{"compound": "K₄Na₂Al₂AsP₃", "space_group": "Cm", "method": "PBE", "bulk modulus [GPa]": 24}
{"compound": "ordered CdS₀.₇₅Te₀.₂₅", "space_group": "Pmm2", "method": "Stillinger-Weber (force field)", "G_Hill [GPa]": 33.72, "Hill-averaged Young's modulus [GPa]": 84.25, "maximum zone-centre vibrational frequency of the computational cell [1/cm]": 370.3, "Poisson's ratio νH in the Hill approximation": 0.249, "aggregate compressional wave velocity VP [km/s]": 4.407, "polycrystalline transverse sound velocity [km/s]": 2.547}
{"compound": "rock-salt PbTe", "space_group": "Fm-3m", "system": "(001) surface, 13.1 Å film", "method": "LDA", "IP [eV]": 5.0, "experiment": "PbTe (Fm-3m): ionisation energy = 5 eV (sum of gap and electron affinity)"}
{"compound": "HfNbO4", "space_group": "Pmmn", "system": "(010) surface, 5.4 Å film", "method": "r2SCAN", "DOS near EF (about ±0.2 eV) [states/eV per atom]": 0.320}
{"compound": "Bi4Sb2Te9", "system": "neutral Bi-on-Sb antisite in a sheet, 30-atom cell", "method": "HSE06", "IP [eV]": 5.6}
{"compound": "Ga2TeSe", "space_group": "P-3m1", "method": "PBE+D3(BJ)", "harmonic average of the effective mass of holes over crystal directions [m₀]": 0.134}
{"compound": "MoMn intermetallic", "space_group": "Cmmm", "system": "(0 1 0) facet, 8.5 Å thick film", "method": "PET-OMat-S (machine-learned potential)", "surface formation energy [J/m^2]": 2.5}
{"compound": "Pt₂Ni intermetallic", "system": "(0001)-oriented film, approximately 13 Å thick, {111} in cubic notation, with iridium replacing the outermost platinum", "method": "LDA", "work function φ [eV]": 5.8}
{"compound": "Zn₄SiGe₃N₈", "space_group": "P1", "method": "MACE-MPA-0 (machine-learned potential)", "G_Hill [GPa]": 97.40, "Hill-averaged Young's modulus [GPa]": 246.7, "maximum zone-centre vibrational frequency of the computational cell [1/cm]": 802.7, "formation energy referenced to the Pna21 phases of ZnGeN₂ and ZnSiN₂ [meV/atom]": 3.312, "Poisson's ratio νH in the Hill approximation": 0.266, "aggregate compressional wave velocity VP [km/s]": 7.407}
{"compound": "half-Heusler TiFeSb(1 1 0) surface", "system": "10.4 Å thick film", "method": "BLYP", "DOS near EF (about ±0.2 eV) [states/eV per atom]": 0.972, "spin polarization near the Fermi level [%]": -17.24, "maximum atom-resolved spin moment [μB]": 1.864}
{"compound": "InAl5", "space_group": "C2/m", "system": "neutral Al vacancy (site 1 of 3), 36-atom cell, In-rich", "method": "PBEsol", "remark": "doubtful: it includes the strain energy of another functional's geometry", "formation enthalpy [eV]": 0.5}
{"compound": "PtNi₃Si₈ (platinum nickel silicide)", "space_group": "P4/mmm", "system": "copper atom occupying a nickel lattice site (site 1 of 2), 1 out of 6", "method": "PBE", "lattice constant a [angstrom]": 3.956, "c [angstrom]": 11.04, "average bond length at the dopant site (8 nearest neighbors) [angstrom]": 2.428, "atomic volume change ΔΩ/Ω0 [%]": 1.669}
{"compound": "WMoSTe₃", "space_group": "Pm", "method": "rev-vdW-DF2", "mean atomic volume [Å^3/atom]": 24}
{"compound": "TaNbS₂Se₂", "space_group": "C2/m", "system": "2D slab, 1 ML", "method": "PBE+D3(BJ)", "work function φ [eV]": 5.0}
{"compound": "ordered Sr₀.₇₅Ca₀.₂₅Se", "space_group": "Pm-3m", "method": "LDA", "harmonic average of the effective mass of holes over crystal directions [m₀]": 0.361}
{"compound": "ScGaO3", "space_group": "R3c", "method": "PBE", "ΔHf [eV/atom]": -2.6}
{"compound": "yttrium niobate", "space_group": "P2/c", "method": "PBE", "mean atomic volume [Å^3/atom]": 12, "experiment": "YNbO4 (C2/c): volume = 12.22 Å³/atom (diffraction)"}
{"compound": "magnesium plumbide", "system": "(110)-oriented film, slab thickness of about 10 Å", "method": "PBE", "remark": "doubtful", "work function φ [eV]": 3.6}
{"compound": "LuScSi₂O₇", "space_group": "C2", "system": "fluorine atom occupying an oxygen lattice site (site 3 of 4), 1 out of 21", "method": "SevenNet-0 (machine-learned potential)", "substitution energy [eV]": 1.3}
{"compound": "GaInO₃ (gallium indium oxide)", "space_group": "R32", "method": "PBEsol", "mean atomic volume [Å^3/atom]": 11, "experiment": "GaInO3 (P63/mmc): volume = 11.42 Å³/atom (diffraction)"}
{"compound": "GaAl2Sb3", "space_group": "P3m1", "method": "PBE", "mean atomic volume [Å^3/atom]": 30}
{"compound": "GeBi₄Te₇", "space_group": "P-3m1", "system": "iodine atom occupying a tellurium lattice site (site 2 of 4), 1 out of 21", "method": "rev-vdW-DF2", "remark": "doubtful", "substitution energy [eV]": 0.0}
{"compound": "Y₄Al₂SnPbSi₄", "space_group": "P-1", "method": "r2SCAN", "calculated band gap Eg [eV]": 0.0}
{"compound": "Ta₃CN₂(0 1 0) surface", "space_group": "Amm2", "system": "4.6 Å thick film", "method": "PET-OMAD-S (machine-learned potential)", "surface formation energy [J/m^2]": 3.1}